Calculated properties

formula	symmetry	system	theory	remark	result	expt.
Ba2ScTaO6	P4/mmm, tetragonal	+0.5% [100] uniaxial strain	DFT (PBEsol)	-	energy difference ΔE with respect to the unstrained lattice 0.271 meV per atom; uniaxial tensile stress (negative in compression) 1.450 GPa	-
AgCu2Au	P3m1	-	MACE-MPA-0 (machine-learned potential)	-	lowest optical-branch frequency at the BZ center (negative for an imaginary mode) 42.59 cm^-1	-
PbSi3C2Ge2	P3m1, trigonal	-	DFT (PBEsol)	without LO-TO splitting	ω_max(Γ) 715 cm^-1	-
GaAlPAs	Pmm2	-2.4% uniaxial strain along [010], other dimensions held	PET-OMAD-S (machine-learned potential)	-	energy difference ΔE with respect to the unstrained lattice 5.415 meV per atom; uniaxial tensile stress (negative in compression) -3.400 GPa	-
ideal beta-cristobalite GeO2	Fd-3m, cubic	-	AM05	-	V/N 21.5 Å³ per atom	GeO2 (P42/mnm): volume = 9.26 Å³/atom (diffraction)
GeBi2Te4	-	nanosheet, both in-plane lattice constants changed by -1.6%	DFT (PBEsol)	-	calculated band gap 0.54 eV	-
SrPbSn2O6	Amm2	-	DFT (PBE)	-	calculated band gap 1.40 eV	-
h-BN	P63/mmc, hexagonal	uniaxial ε_[11-20] = +2%, ε⊥ = 0	rev-vdW-DF2	doubtful	orientationally averaged effective hole mass (harmonic average) 0.983 m_0	-
NbMoS3	P21/m, monoclinic	under +0.75% shear between [001] and [010]	DFT (r2SCAN)	-	density of electronic states g(E) within roughly 0.2 eV on either side of the Fermi level 0.325 states/eV per atom; energy difference ΔE with respect to the unstrained lattice 0.180 meV per atom; shear stress 0.439 GPa	-
IrPdGeSi	Pm, monoclinic	(100)-plane biaxial strain: -1.2%	DFT-LDA	-	density of electronic states g(E) within roughly 0.2 eV on either side of the Fermi level 0.212 states/eV per atom; energy difference ΔE with respect to the unstrained lattice 4.268 meV per atom; average in-plane stress (tensile positive) -3.785 GPa	-
β-Sn	-	(001)-plane biaxial strain: +1.5%	GFN1-xTB (tight binding)	-	V/N 22.8 Å³ per atom	unstrained Sn (I41/amd): volume = 27.06 Å³/atom (298 K, diffraction)
TiSn2S6	-	sheet, -0.75% biaxial strain in its plane	DFT (PBEsol)	-	energy difference ΔE with respect to the unstrained lattice 1.544 meV per atom; average in-plane stress (tensile positive) -0.695 N/m	-
Sn2SSe3	P-3m1, trigonal	at the lattice parameters of Mo2SSe3	DFT (r2SCAN)	doubtful	density of electronic states g(E) within roughly 0.4 eV on either side of the Fermi level 0.553 states/eV per atom	-
W2MoO9	Cmmm	-1.5% uniaxial strain along [001]	DFT (PBE)	doubtful	orientationally averaged effective hole mass (harmonic average) 1.756 m_0	-
ZrPtGe	P4/nmm	-	vdW-DF	-	density of electronic states g(E) within roughly 0.4 eV on either side of the Fermi level 0.419 states/eV per atom	-
Ga2Al5P2As5	R3m, rhombohedral	-	GFN1-xTB (tight binding)	-	V/N 22.1 Å³ per atom	-
CaOsO2Se	P4/mmm	at 3 GPa	DFT (PBE)	-	density of electronic states g(E) within roughly 0.2 eV on either side of the Fermi level 0.435 states/eV per atom	-
BiRuFe2O6	R3, rhombohedral	-	PET-OMat-S (machine-learned potential)	-	c44 46.10 GPa	-
trigonal Se	P3221, trigonal	-	PBE+D4	-	V/N 24.3 Å³ per atom	volume = 27.10 Å³/atom (diffraction)
YLaN2	P4/mmm, tetragonal	-	DFT (PBE)	-	V/N 17.0 Å³ per atom	-
CdHgZnTe3	P3m1, trigonal	-	DFT (PBEsol)	-	G_VRH 15.42 GPa; VRH-averaged elastic modulus E 41.35 GPa; c11 66.56 GPa; c12 33.74 GPa; c13 28.70 GPa; c33 74.20 GPa	-
orthorhombic perovskite BaTiO3	-	(001)-plane biaxial strain: +2.4%	DFT (PBE)	doubtful: the result may have an error that comes from the set-up or the analysis	electron effective mass m* 1.20 m_0	unstrained BaTiO3 (P4mm): electron mass = 6.5 m_e
Cd4S2SeTe	P3m1, trigonal	ordering with P3m1 symmetry, 30% of pairs unlike	DFT (PBEsol)	-	energy per atom referenced to the P3m1-ordered phase with 40% unlike pairs -0.873 meV per atom	-
GdRu3	Pm-3m, cubic	-	DFT-LDA	-	density of electronic states g(E) within roughly 0.2 eV on either side of the Fermi level 1.335 states/eV per atom; Fermi-surface average of vF 3.971 10⁵ m/s; spin polarization P close to the Fermi level 18.64 %; highest spin magnetic moment among all atomic sites 7.090 μ_B	-